First-principles data

Formula; Space group; System; Functional; Remark; Volume [Å³/atom]; measured
SnSi3; P-4m2; at 1 GPa; MS0; -; 23.1; -
IrNi; P4/mmm; -; DFT-LDA; -; 12.0; -
BeCu₂SiSe₄; I4̄2m; -; DFT (PBEsol); -; 19.3; -
tetragonal GeO₂; -; under uniaxial strain of +1.6% in the [110] direction; DFT (PBEsol); -; 9.5; unstrained GeO2 (P42/mnm): volume 9.21 Å³/atom (diffraction)
YCuMnGe₂; I4̄m2; -; r2SCAN+rVV10; -; 17.2; -
TiV₄W; F4̄3m; -; SevenNet-l3i5 (machine-learned potential); -; 14.7; -
Au2HgCl3I; P1; -; DFT (PBEsol); doubtful: it relaxed to a cell whose proportions differ from the given one's by over 8%; 29.4; -
ZrTiZn; I4mm; -; DFT-LDA; -; 17.2; -
La₃P₂S; Immm; -; OFR2; -; 26.2; -
Hg₄CdSe₂Te₃; Imm2; -; SOGGA; -; 31.7; -
alpha-Ti; -; -; BEEF-vdW; -; 17.3; volume 17.66 Å³/atom (diffraction)
MoGaO3; P21/m; -; HSE12s; not the ground state; 12.6; -
YAl2InO6; R-3; -; SevenNet-l3i5 (machine-learned potential); -; 12.5; -
LiCa₂NTe; P4/mmm; -; HSE12; -; 20.3; -
Ba2SrSO6; Fm-3m; -; r2SCAN meta-GGA; -; 13.7; -
Ba₂AlTaO₆; Fm3̄m; under 15 GPa pressure; DFT-LDA; -; 11.5; -
Cr3Co4Zn; R-3m; -; r2SCAN+rVV10; -; 11.2; -
SrMg₂Hf₂O₇; I4/mmm; -; DFT (PBEsol); -; 12.4; -
Mg3ZnCd; Cm; -; rMS-RPBEl; -; 21.4; -
HgZn₃SSe₃; Cm; -; Stillinger-Weber (force field); -; 23.3; -
Sn5S3Se2; C2/m; -; r2SCAN+rVV10; -; 25.1; -
VW₃; Immm; -; SevenNet-0 (machine-learned potential); -; 15.6; -
CsRbZn2I6; Cm; -; r2SCAN meta-GGA; -; 44.7; -
Al₆P₂AsSb₃; P3m1; +1.5% (112̄0) biaxial strain; HSE06 hybrid DFT; -; 25.6; -